Simulation summary

Measurements on SrSiN2 (P21/c) find an optical gap of 4.2 eV (roughly, at an unstated temperature). At the HSE06 level, SrSiN2 (P2_1/c) shows a calculated bandgap of 4.07 eV.
According to r²SCAN, HgCuAgGeS4 (I-4) has a K_0 of 68 GPa.